Calculated properties

With LC-ωPBE, we obtain for Fr2Tl2I3Br (space group Pm, #6) (-1% uniaxial strain along [001]) a calculated band gap of 8.27 eV.

When BaZnOS (Cmcm) is measured, the band gap is 3.9 eV (powder, diffuse reflectance). Calculations on barium zinc oxysulfide (BaZnOS) (space group P3m1, #156) with PBEsol yield a calculated band gap of 2.17 eV.

With PBEsol, we obtain for Ra4TeSeF4 (space group Cmmm) a calculated band gap of 2.54 eV.

Calculations on NbF4 (space group P21/c) (on the lattice of VF4) with PBEsol+DMFT yield a calculated band gap of 1.27 eV.